Simulation summary

## HfZrAsN (space group R3m)
HSE06 results
density of electronic states g(E) within roughly 0.4 eV on either side of the Fermi level: 0.086 states/eV per atom

## AlRuAs (space group P4/nmm)
MACE-MPA-0 (machine-learned potential) results
ΔHf: -0.39 eV/atom

## Sc3ZnN (space group P6_3/m)
PBEsol results
lowest zone-center optical phonon frequency (negative if imaginary): 67.41 cm^-1

## MgCd2Se3 (space group Cmc21), +2% biaxial strain in the (001) plane
PBEsol results
computed min. direct gap: 1.095 eV

## Ba2CN2BrCl (space group Cm)
SG4 results
remark: doubtful
harmonic mean of the directional hole effective masses: 6.243 m_0

## ZrMo3C4 (space group I4/mmm), on the lattice of ZrTa3C4
r2SCAN results
average nearest-neighbor distance: 2.245 Å
mean distance between the molybdenum site and the 6 closest atoms: 2.254 Å

## Mg2SiO4 (space group Cmc21), at 5 GPa
N12 results
computed min. direct gap: 5.291 eV
expt.: Mg2SiO4 (forsterite, Pnma) at ambient pressure: band gap = 8.7 eV (300 K, normal-incidence specular reflectance)

## AlN (space group F-43m), at 1.5 GPa
DD-r2SCANH results
computed min. direct gap: 6.551 eV
expt.: AlN (F-43m): smallest direct gap = 5.93 eV (film, spectroscopic ellipsometry)

## ordered Al0.25In0.75N (space group P-43m), on the lattice of ScIn3N4
MACE-MPA-0 (machine-learned potential) results
lowest zone-center optical phonon frequency (negative if imaginary): 118.9 cm^-1

## Pb3Ge5 (space group R3m)
HSE06 results
density of electronic states g(E) within roughly 0.2 eV on either side of the Fermi level: 0.286 states/eV per atom

## YAgCuIn (space group F-43m)
LDA results
lowest zone-center optical phonon frequency (negative if imaginary): 97.44 cm^-1

## TiRuIrGa (space group F-43m)
PBEsol results
incompressibility: 251 GPa

## Sn2PbGeSe2Te2 (space group Pm), -0.8% biaxial strain in the (001) plane
rVV10 results
lowest zone-center optical phonon frequency (negative if imaginary): 17.33 cm^-1

## ordered LiBa0.5Sr0.5As (space group P-3m1)
PBEsol results
computed min. direct gap: 0.951 eV

## Na2TiSe3 (space group Imm2)
optB88-vdW results
average electron effective mass: 2.18 m_0

## ordered Y2In0.5Al0.5 (space group P-6m2)
PBEsol results
density of electronic states g(E) within roughly 0.2 eV on either side of the Fermi level: 1.367 states/eV per atom
Hill-averaged shear modulus GH: 27.36 GPa
E_VRH: 71.05 GPa
C11: 94.09 GPa
C12: 61.57 GPa
C13: 28.79 GPa